monoclinic Pt4Cu4La16SrBa7O40 in C2/m
functional: r2SCAN+U
remark: the magnetic order is undecided
maximum local magnetic moment: 0.63 Bohr magnetons
volume magnetization μ_0M: 0.04 T
energy gain of the FM state over the most stable alternative spin configuration: 0.0 meV per magnetic atom

double perovskite WMnBa2O6 in Fm-3m
functional: HSE06
maximum local magnetic moment: 4.25 Bohr magnetons
volume magnetization μ_0M: 0.00 T
energy gain of the FM state over the most stable alternative spin configuration: -8 meV per magnetic atom
experiment: ordered moment 4.5 μB (cubic double perovskite, for Mn, 2 K, neutron powder diffraction)

monoclinic MnNiBi2O6 in C2/c
functional: r2SCAN+U
maximum local magnetic moment: 2.73 Bohr magnetons
volume magnetization μ_0M: 0.50 T
energy gain of the FM state over the most stable alternative spin configuration: 13 meV per magnetic atom
experiment: MnNiBi2O6 (monoclinic double perovskite, C2): saturation moment per atom 0.41 μB (ceramic, 5 K, magnetic hysteresis loop)

rhombohedral MnCa4O6 in R-3c
functional: r2SCAN
maximum local magnetic moment: 2.49 Bohr magnetons
volume magnetization μ_0M: 0.00 T
energy gain of the FM state over the most stable alternative spin configuration: -4 meV per magnetic atom

hexagonal GdHCl2 in P63/mmc
functional: r2SCAN+rVV10
maximum local magnetic moment: 6.83 Bohr magnetons
volume magnetization μ_0M: 0.00 T
energy gain of the FM state over the most stable alternative spin configuration: -4 meV per magnetic atom

CaRuO3 in Pnma
functional: r2SCAN
maximum local magnetic moment: 1.13 Bohr magnetons
volume magnetization μ_0M: 0.41 T
absolute spin polarisation at the Fermi level: 100 %
energy gain of the FM state over the most stable alternative spin configuration: 35.7 meV per magnetic atom

tetragonal Be8WGe4Si3P16 in I-4
functional: r2SCAN
remark: the magnetic order is undecided
maximum local magnetic moment: 0.92 Bohr magnetons
volume magnetization μ_0M: 0.04 T
energy gain of the FM state over the most stable alternative spin configuration: -14 meV per magnetic atom

Fe5GeB2 in I4/mcm
functional: r2SCAN
maximum local magnetic moment: 2.63 Bohr magnetons
volume magnetization μ_0M: 1.66 T
absolute spin polarisation at the Fermi level: 44 %
energy gain of the FM state over the most stable alternative spin configuration: 23 meV per magnetic atom

orthorhombic NiCo in Pmma
functional: r2SCAN
maximum local magnetic moment: 2.04 Bohr magnetons
volume magnetization μ_0M: 1.45 T
absolute spin polarisation at the Fermi level: 52 %
energy gain of the FM state over the most stable alternative spin configuration: 102 meV per magnetic atom
experiment: Co0.5Ni0.5 (alloy, fcc, Fm-3m): saturation moment per atom 1.173 μB (298 K); NiCo (Fm-3m): ordered moment 1.8 μB (for Co, neutron diffraction)

orthorhombic CrOF in Pmn21
functional: r2SCAN+U+rVV10
maximum local magnetic moment: 2.31 Bohr magnetons
volume magnetization μ_0M: 0.00 T
energy gain of the FM state over the most stable alternative spin configuration: -10 meV per magnetic atom

inverse spinel Fe2NiO4 in Imma
functional: r2SCAN+U
maximum local magnetic moment: 3.96 Bohr magnetons
volume magnetization μ_0M: 0.32 T
experiment: Fe2NiO4 (inverse spinel, Fd-3m): ordered moment 4.86 μB (for Fe, tetrahedral A site, neutron diffraction); Fe2NiO4 (spinel, Fd-3m): saturation magnetisation 0.339 T (290 K)

orthorhombic GeIrO4 in Cmmm
functional: r2SCAN
remark: the magnetic order is undecided
maximum local magnetic moment: 0.36 Bohr magnetons
volume magnetization μ_0M: 0.00 T
absolute spin polarisation at the Fermi level: 0.00 %
energy gain of the FM state over the most stable alternative spin configuration: -4 meV per magnetic atom

cubic CoGe
functional: r2SCAN
remark: the magnetic order is undecided
maximum local magnetic moment: 0.50 Bohr magnetons
volume magnetization μ_0M: 0.00 T
absolute spin polarisation at the Fermi level: 0.00 %
energy gain of the FM state over the most stable alternative spin configuration: -3 meV per magnetic atom

TbFe6Sn6 in Cmcm
functional: r2SCAN
remark: 4f moments left out; the magnetic order is undecided
maximum local magnetic moment: 2.73 Bohr magnetons
volume magnetization μ_0M: 0.00 T
absolute spin polarisation at the Fermi level: 0.00 %
energy gain of the FM state over the most stable alternative spin configuration: -2 meV per magnetic atom

TiVSe4 in P2/m
functional: r2SCAN+rVV10
maximum local magnetic moment: 1.32 Bohr magnetons
volume magnetization μ_0M: 0.11 T
absolute spin polarisation at the Fermi level: 59 %
energy gain of the FM state over the most stable alternative spin configuration: 5 meV per magnetic atom

monoclinic NbIn7Ag8Te8Se8 in C2
functional: r2SCAN+rVV10
maximum local magnetic moment: 1.13 Bohr magnetons
volume magnetization μ_0M: 0.00 T
energy gain of the FM state over the most stable alternative spin configuration: -4 meV per magnetic atom

orthorhombic Sn15Pt16WMg32 in Fmm2
functional: r2SCAN
maximum local magnetic moment: 1.47 Bohr magnetons
volume magnetization μ_0M: 0.04 T

FeAsO4 in Pnma
functional: r2SCAN+U
maximum local magnetic moment: 3.96 Bohr magnetons
volume magnetization μ_0M: 0.00 T
energy gain of the FM state over the most stable alternative spin configuration: -36 meV per magnetic atom
experiment: FeAsO4 (P21/c): ordered moment 4.01 μB (for Fe, 4.2 K, time-of-flight neutron powder diffraction)

tetragonal Ir3Ni in I4/mmm
functional: r2SCAN
maximum local magnetic moment: 0.75 Bohr magnetons
volume magnetization μ_0M: 0.28 T
absolute spin polarisation at the Fermi level: 20 %
energy gain of the FM state over the most stable alternative spin configuration: 18 meV per magnetic atom

monoclinic Nb4In3Bi8PO28 in P2/m
functional: HSE06
maximum local magnetic moment: 0.27 Bohr magnetons
volume magnetization μ_0M: 0.04 T

monoclinic FeCrAs4 in P2/m
functional: r2SCAN
maximum local magnetic moment: 2.51 Bohr magnetons
volume magnetization μ_0M: 0.00 T
absolute spin polarisation at the Fermi level: 0.00 %
energy gain of the FM state over the most stable alternative spin configuration: -67 meV per magnetic atom

Gd11YAl20O48 in F222
functional: r2SCAN
remark: the magnetic order is undecided
maximum local magnetic moment: 6.87 Bohr magnetons
volume magnetization μ_0M: 0.09 T
energy gain of the FM state over the most stable alternative spin configuration: -1 meV per magnetic atom

monoclinic VTi5C3 in C2/m
functional: r2SCAN
remark: the magnetic order is undecided
maximum local magnetic moment: 0.07 Bohr magnetons
volume magnetization μ_0M: 0.03 T
absolute spin polarisation at the Fermi level: 29 %

triclinic HfMn7Na32O32 in P1
functional: r2SCANh
maximum local magnetic moment: 2.32 Bohr magnetons
volume magnetization μ_0M: 0.25 T
energy gain of the FM state over the most stable alternative spin configuration: 0.0 meV per magnetic atom

orthorhombic V2HfO6 in Pbcn
functional: HSE06
remark: the magnetic order is undecided
maximum local magnetic moment: 0.75 Bohr magnetons
volume magnetization μ_0M: 0.26 T
energy gain of the FM state over the most stable alternative spin configuration: 0.0 meV per magnetic atom

Co3O5B ludwigite
functional: r2SCAN+U
maximum local magnetic moment: 2.57 Bohr magnetons
volume magnetization μ_0M: 0.42 T
energy gain of the FM state over the most stable alternative spin configuration: -18 meV per magnetic atom
experiment: ordered moment 3.8 μB (for Co, the largest of four cobalt sites, at a low temperature, by neutron diffraction)

Ni3Sn-type InNi3
functional: r2SCAN+rVV10
maximum local magnetic moment: 0.42 Bohr magnetons
volume magnetization μ_0M: 0.00 T
absolute spin polarisation at the Fermi level: 0.00 %
energy gain of the FM state over the most stable alternative spin configuration: -4 meV per magnetic atom

rhombohedral MoV3O6 in R3
functional: HSE06
maximum local magnetic moment: 1.54 Bohr magnetons
volume magnetization μ_0M: 0.00 T
energy gain of the FM state over the most stable alternative spin configuration: -100 meV per magnetic atom

cubic MoCa6O8 in Fm-3m
functional: r2SCAN
remark: the magnetic order is undecided
maximum local magnetic moment: 1.06 Bohr magnetons
volume magnetization μ_0M: 0.00 T

orthorhombic PdMgEu in Pnma
functional: BEEF-vdW
remark: the magnetic order is undecided
maximum local magnetic moment: 6.84 Bohr magnetons
volume magnetization μ_0M: 1.12 T
absolute spin polarisation at the Fermi level: 35 %
energy gain of the FM state over the most stable alternative spin configuration: -1 meV per magnetic atom

hexagonal Al10Mn3 in P63/mmc
functional: r2SCAN
maximum local magnetic moment: 2.34 Bohr magnetons
volume magnetization μ_0M: 0.00 T
absolute spin polarisation at the Fermi level: 0.00 %
energy gain of the FM state over the most stable alternative spin configuration: -33 meV per magnetic atom

triclinic Rh8CrK7Rb16Cl48 in P1
functional: HSEsol
remark: the magnetic order is undecided
maximum local magnetic moment: 3.39 Bohr magnetons
volume magnetization μ_0M: 0.01 T
energy gain of the FM state over the most stable alternative spin configuration: -3 meV per magnetic atom